crystal & symmetry & system & expt. & method & remark & electron band mass [m_e] \\
\hline
CsHgInCl6 & P312 & - & - & SCAN & - & 0.78 \\
ScInPbI6 & P312 & - & - & PBEsol & - & 2.29 \\
CdZn6Se7 & R3m, No. 160 & (0001)-plane biaxial strain: +1.5% & - & PBEsol & - & 0.08 \\
C34H20F4O2 & P-1 & at 4.5 GPa & - & PBEsol+D3(BJ) & doubtful & 1.95 \\
SnS2 & - & 2D form, -2.4% equibiaxial in-plane strain & - & PBEsol & - & 0.36 \\
Ga2Te5 & I4/m, No. 87 & under uniaxial strain of +3% in the [100] direction, other dimensions fixed & - & r2SCAN & - & 0.21 \\
GaI2 & Cm, No. 8 & - & - & mTASK & - & 1.36 \\
CH7N7O4 & Pc, No. 7 & (001)-plane biaxial strain: +3.6%, cell clamped out of plane & - & LDA & doubtful & 6.96 \\
CaC2 & I4/mmm, No. 139 & (001)-plane biaxial strain: +4.5%, cell clamped out of plane & - & mBJ & - & 0.52 \\
LaAlF6 & Fm-3m & -1% uniaxial strain along [110] & - & HSE06 & - & 0.63 \\
Na6AsPS8 & Pm, No. 6 & uniaxial [001] strain of -1% & - & r²SCAN+rVV10 & doubtful & 2.01 \\
AgNCO & Cm, No. 8 & - & - & revTPSS & - & 1.01 \\
KLiSe & P4/nmm, No. 129 & - & - & MS2 & - & 0.31 \\
LiBiOSe & P4/nmm & - & - & PBEsol & - & 0.23 \\
ordered HfSn0.5Ge0.5O4 & I-4m2, No. 119 & - & - & GLLB-SC & - & 0.47 \\
PtN2 & Pa-3 & +1% uniaxial strain along [001] & - & HSE06 & doubtful & 0.63 \\
SrHfGe2O6 & F-43m, No. 216 & with the lattice vectors of SrHfPb2O6 & - & HSE06 & doubtful & 0.43 \\
Rb2MgIBr3 & Immm, No. 71 & - & - & optB86b-vdW & - & 0.34 \\
Ge4SSe3 & Pm & -2% uniaxial strain along [010] & - & mBJ & doubtful & 0.38 \\
wurtzite GaP & P6_3mc, No. 186 & under 2 GPa & GaP (F-43m): electron mass = 0.25 m_e (n-type, cyclotron mass, B along [100], pulsed-field cyclotron resonance) & GLLB-SC & doubtful & 0.19 \\
GeSi5 & P2/c & +3% biaxial strain in the (001) plane, other dimensions held & - & HSE06 & - & 0.28 \\
Ca3Al2O6 & I4/mmm, No. 139 & - & - & r2SCAN & - & 0.61 \\
BaAg2SiS3Se & Cmm2 & - & - & PBEsol & - & 0.21 \\
wurtzite InP & P63mc & +1.5% shear strain between [0001] and [1-100] & InP (P63mc): electron mass = 0.078 m_e (nanostructure, along c, magneto-photoluminescence up to 29 T) & r2SCAN & - & 0.08 \\
Mg2Pb3S4Se & Imm2 & - & - & LDA & - & 0.98 \\
C17H10N5O8S4 & P-1, No. 2 & - & - & PBEsol+D3(BJ) & doubtful & 6.83 \\
Cu2CdSiSe4 & I-42m & - & - & PBEsol & - & 0.05 \\
RbAu3S2 & C2/m, No. 12 & - & - & EV93 & - & 0.37 \\
ordered Cs2AgP0.5As0.5 & Amm2, No. 38 & (100)-plane biaxial strain: -1.6% & - & PBEsol & doubtful & 0.37 \\
LiAlTi2O6 & Pmm2 & - & - & r2SCAN & doubtful & 2.96 \\
Zn3STe2 & P3m1, No. 156 & uniaxial [1-100] strain of +1% & - & PBEsol+D3 & - & 0.12 \\
Cs2LiYI6 & Fm-3m & +2% uniaxial strain along [110], other dimensions held & - & HSE06 & - & 0.96 \\